1. TiSiC2 (R3m): PET-OMat-S (machine-learned potential) elastic constant C44 31.46 GPa, Voigt-Reuss-Hill Poisson ratio ν_VRH 0.326, vL (polycrystal) 8.693 km s⁻¹, S-wave velocity of the polycrystalline material 4.417 km s⁻¹, θD from elastic constants 644.9 K
2. wurtzite HgTe, at the lattice parameters of CdTe: MACE-MPA-0 (machine-learned potential) elastic constant C44 11.17 GPa, Voigt-Reuss-Hill Poisson ratio ν_VRH 0.338, vL (polycrystal) 2.674 km s⁻¹, S-wave velocity of the polycrystalline material 1.323 km s⁻¹, θD from elastic constants 132.8 K; vs experiment: unstrained HgTe (F-43m): Poisson's ratio 0.344 (isotropic average of measured elastic constants), longitudinal speed of sound 2.76 km/s (298 K); unstrained HgTe (zinc blende, F-43m): Debye temperature 142 K (from elastic constants)
3. AlBNP (P-6m2): PBE+D3(BJ) elastic constant C44 9.18 GPa, Voigt-Reuss-Hill Poisson ratio ν_VRH 0.254
4. Ge₂O₆PbSr (P4/mmm): PBE+D3(BJ) elastic constant C44 138.6 GPa
5. rock-salt TiN (Fm-3m): DFT (PBE) elastic constant C44 162.3 GPa, Voigt-Reuss-Hill Poisson ratio ν_VRH 0.229, vL (polycrystal) 9.862 km s⁻¹, S-wave velocity of the polycrystalline material 5.850 km s⁻¹, θD from elastic constants 907.3 K; vs experiment: C44 163 GPa (cubic), Poisson's ratio 0.22, longitudinal speed of sound 9.4 km/s (Brillouin scattering), transverse speed of sound 5.72 km/s (Brillouin scattering), Debye temperature 650 K
6. AuC₂N₂Na (R3̄): MACE-MPA-0 (machine-learned potential) elastic constant C44 7.37 GPa, Voigt-Reuss-Hill Poisson ratio ν_VRH 0.348, vL (polycrystal) 3.049 km s⁻¹, S-wave velocity of the polycrystalline material 1.472 km s⁻¹, θD from elastic constants 186.2 K
7. C₅Hf₈ (R3̄m): SevenNet-l3i5 (machine-learned potential) elastic constant C44 79.83 GPa, Voigt-Reuss-Hill Poisson ratio ν_VRH 0.280, vL (polycrystal) 4.787 km s⁻¹, S-wave velocity of the polycrystalline material 2.645 km s⁻¹, θD from elastic constants 351.8 K
8. Ga₃InP₆Tl₂ (P4̄m2): PET-OMAD-S (machine-learned potential) elastic constant C44 42.28 GPa, Voigt-Reuss-Hill Poisson ratio ν_VRH 0.296, vL (polycrystal) 4.458 km s⁻¹, S-wave velocity of the polycrystalline material 2.400 km s⁻¹, θD from elastic constants 279.9 K
9. AlCr₂CuSe₆ (R3): MACE-MPA-0 (machine-learned potential) elastic constant C44 9.99 GPa
10. HfMoN₃Zr (P3m1): PET-OMat-S (machine-learned potential) elastic constant C44 177.0 GPa, largest normal-mode wavenumber at the simulation cell's Brillouin-zone center 543.2 cm^-1, Voigt-Reuss-Hill Poisson ratio ν_VRH 0.338, vL (polycrystal) 6.065 km s⁻¹, S-wave velocity of the polycrystalline material 3.000 km s⁻¹, θD from elastic constants 446.6 K
11. rock-salt CV (Fm3̄m): DFT (PBEsol) elastic constant C44 198.4 GPa, Voigt-Reuss-Hill Poisson ratio ν_VRH 0.219, vL (polycrystal) 10.33 km s⁻¹, S-wave velocity of the polycrystalline material 6.197 km s⁻¹, θD from elastic constants 990.0 K; vs experiment: Poisson's ratio 0.22 (cubic)
12. AlGa₃P₄ (P4̄m2): GFN1-xTB (tight binding) elastic constant C44 47.02 GPa, Voigt-Reuss-Hill Poisson ratio ν_VRH 0.274, theoretical Vickers hardness (Hv, empirical model) 5.583 GPa, vL (polycrystal) 5.948 km s⁻¹, S-wave velocity of the polycrystalline material 3.317 km s⁻¹, θD from elastic constants 391.0 K
13. MoN₂W (P3̄m1): PET-OMat-S (machine-learned potential) elastic constant C44 280.4 GPa, Voigt-Reuss-Hill Poisson ratio ν_VRH 0.240, vL (polycrystal) 7.156 km s⁻¹, S-wave velocity of the polycrystalline material 4.185 km s⁻¹, θD from elastic constants 638.7 K
14. FeNi₆Pt (P4/mmm): SevenNet-l3i5 (machine-learned potential) elastic constant C44 111.4 GPa
15. GaAl4Sb5 (I-4): PET-OMAD-S+D3(BJ) (machine-learned potential) elastic constant C44 38.49 GPa
16. CoRuSi₄ (R3̄m): PET-OMat-S (machine-learned potential) elastic constant C44 67.83 GPa
17. Pb₆Se₇Sn (I4/mmm): GFN1-xTB (tight binding) elastic constant C44 14.30 GPa, Voigt-Reuss-Hill Poisson ratio ν_VRH 0.299, vL (polycrystal) 4.178 km s⁻¹, S-wave velocity of the polycrystalline material 2.235 km s⁻¹, θD from elastic constants 252.7 K
18. As₂Ga₄PSb (P4̄2m): PET-OMAD-S+D3(BJ) (machine-learned potential) elastic constant C44 49.38 GPa, Voigt-Reuss-Hill Poisson ratio ν_VRH 0.267, theoretical Vickers hardness (Hv, empirical model) 5.656 GPa, vL (polycrystal) 4.703 km s⁻¹, S-wave velocity of the polycrystalline material 2.651 km s⁻¹, θD from elastic constants 310.3 K
19. Rb4CuPBr3 (P-6m2): PET-OMat-S (machine-learned potential) elastic constant C44 4.38 GPa
20. CrO₆W (P4/mmm): PET-OMat-S (machine-learned potential) elastic constant C44 57.48 GPa
21. CuPtTe₂ (P4/mmm): PET-OMat-S (machine-learned potential) elastic constant C44 8.92 GPa, Voigt-Reuss-Hill Poisson ratio ν_VRH 0.404
22. AlAsGaSb (P3m1): MACE-MPA-0 (machine-learned potential) elastic constant C44 24.59 GPa
23. B₆PSb₅ (P3m1): PET-OMat-S (machine-learned potential) elastic constant C44 78.36 GPa, Voigt-Reuss-Hill Poisson ratio ν_VRH 0.182, theoretical Vickers hardness (Hv, empirical model) 12.80 GPa, vL (polycrystal) 6.207 km s⁻¹, S-wave velocity of the polycrystalline material 3.871 km s⁻¹, θD from elastic constants 491.6 K
24. Al₃La₂O₉Y (P3̄m1): SevenNet-l3i5 (machine-learned potential) elastic constant C44 66.53 GPa, Voigt-Reuss-Hill Poisson ratio ν_VRH 0.289, vL (polycrystal) 7.349 km s⁻¹, S-wave velocity of the polycrystalline material 4.001 km s⁻¹, θD from elastic constants 600.8 K